Calculated properties

Formula  Symmetry  System  Method  Remark  Result  experiment
cubic SZO  Pm-3m  under 3 GPa  rigid-ion Morse (force field)  -  average volume per atom 14.2 Å³ per atom  SrZrO3 (Pnma) at ambient pressure: volume 13.79 Å³/atom (diffraction)
TaTi2MoCN3  P3m1  -  r2SCAN meta-GGA  -  magnetic moment 0.20 μ_B/atom  -
Ti3NbN4  Cmmm  in the Zr3NbN4 lattice  revPBE  -  DOS within ~0.2 eV of EF 0.549 states/eV per atom  -
HfNbN2  P-6m2  -  TPSS  doubtful: it includes the strain energy of another functional's geometry  formation enthalpy -1.42 eV atom⁻¹  -
Cs2SnClI5  I4mm  -  r²SCAN+D3(BJ)  -  effective mass of electrons 0.33 m_0  -
Sb2SSeTe  R3m  -  PBE+D3(BJ)  -  hole effective mass mh* harmonically averaged over directions 0.192 m_0; polycrystalline shear modulus in the Voigt-Reuss-Hill approximation 26.06 GPa; Young's modulus E in the Hill approximation 64.65 GPa; c11 92.18 GPa; c12 25.84 GPa  -
Mn7PtPd6  P4/mmm  -  DFT (PBEsol)  doubtful  DOS within ~0.4 eV of EF 0.482 states/eV per atom  -
Sb2Se2Te  R3m  +3% biaxial strain in the (0001) plane, other dimensions held  PBE0  doubtful: the step to a band edge, which was taken from another method's bands, may not hold here  calculated direct band gap 0.725 eV  -
WSSe  P-3m1  -  GFN1-xTB (tight binding)  -  calculated electronic band gap 1.45 eV  WSSe (P3m1): optical gap 1.9 eV (film, 1 layer, 0 K, photoluminescence)
HfPtSi2  Pmn21  -  DFT (PBEsol)  -  DOS within ~0.2 eV of EF 0.290 states/eV per atom  -
ferberite (FeWO4)  P2/c  +2% uniaxial strain along [001]  DFT (PBEsol)  doubtful  DOS within ~0.4 eV of EF 0.480 states/eV per atom; spin polarization around the Fermi energy -99.59 %  -
cesium lead bromide  Amm2  -  DFT (PBEsol)  doubtful  E − E(Pnma) 9.94 meV atom⁻¹  -
MgAl2HfO6  R32  -  vdW-DF-C09  doubtful: it includes the strain energy of another functional's geometry  formation enthalpy -3.34 eV atom⁻¹  -
AgCuHgI4  P222  +2.4% (100) biaxial strain, out-of-plane dimension fixed  DFT (PBE)  -  wavenumber of the lowest-lying optical phonon at the Brillouin zone centre (negative if imaginary) 26.22 1/cm  -
Pb3Sn5  C222  -  r2SCAN meta-GGA  -  average volume per atom 29.3 Å³ per atom  -
Zr6CN5  C2/m  +1.5% (010) biaxial strain, out-of-plane dimension fixed  DFT (PBE)  -  DOS within ~0.4 eV of EF 0.309 states/eV per atom; E_strain 10.01 meV atom⁻¹; mean in-plane normal stress in the tension-positive convention 8.509 GPa  -
ordered Zr0.5Ti0.5Cl4  P2  -  r2SCAN meta-GGA  doubtful  hole effective mass mh* harmonically averaged over directions 1.888 m_0  -
carbon  -  2D form, under an in-plane biaxial strain of -3%  rSCAN  doubtful  work function 4.04 eV  -
Gd2Rh9B6  P6/mmm  -  PBE+U  -  lattice parameter along the a axis 5.618 Å; lattice parameter c 8.558 Å  -
MnFeNi6  P4/mmm  biaxially strained by +1% in the (001) plane  DFT (PBE)  -  average volume per atom 11.4 Å³ per atom  -
MgZnAl4O8  Cm  biaxially strained by +0.75% in the (001) plane  rigid-ion Morse (force field)  -  E_strain 0.649 meV atom⁻¹; mean in-plane normal stress in the tension-positive convention 1.446 GPa  -
C15 TaV2  -  -  DFT (PBE)  -  Fermi-level density of states 1.919 states/eV per atom  -
In2Ga3Al3N8  Pm  -  HSE06 hybrid DFT  -  calculated electronic band gap 2.30 eV  -
ordered Cd0.5Zn0.5Se  P-4m2  biaxially strained by +3% in the (001) plane  HSE06@PBE  -  calculated direct band gap 1.624 eV  unstrained Cd0.5Zn0.5Se (alloy, F-43m): band gap 2.1 eV (experimental value quoted from Adachi's 2009 compilation)
Sb2Se  P4/nmm  -  PBE+D3(BJ)  -  average volume per atom 25.4 Å³ per atom  -
rutile tin dioxide  P4_2/mnm  biaxially strained by +0.5% in the (001) plane  DFT (PBE)  -  hole effective mass mh* harmonically averaged over directions 1.468 m_0; E_strain 0.410 meV atom⁻¹; mean in-plane normal stress in the tension-positive convention 1.308 GPa  -
half-Heusler MgCuSb  F-43m  -  DFT (PBE)  -  calculated electronic band gap 0.00 eV  -
Mg2Ge3O8  P6_3mc  -  SevenNet-l3i5 (machine-learned potential)  -  polycrystalline shear modulus in the Voigt-Reuss-Hill approximation 69.00 GPa; Young's modulus E in the Hill approximation 178.8 GPa; c11 301.9 GPa; c12 123.1 GPa; c13 80.19 GPa; c33 191.8 GPa  -
KMgNiO6I  P312  -  LDA+U  -  magnetic moment 0.20 μ_B/atom  -
TiWO5  Pm  biaxially strained by -1% in the (001) plane  PET-OMat-S (machine-learned potential)  -  average volume per atom 12.2 Å³ per atom  -
GeInSbTe4  -  sheet  HSE06@PBE  -  calculated electronic band gap 0.44 eV  -
tetragonal zirconium dioxide  -  -  rVV10  -  calculated direct band gap 4.190 eV  ZrO2 (tetragonal, P42/nmc): smallest direct gap 5.87 eV (film, nanostructure, 5 nm layers in Al2O3 nanolaminate, Al2O3 absorption subtracted, optical transmission and reflection)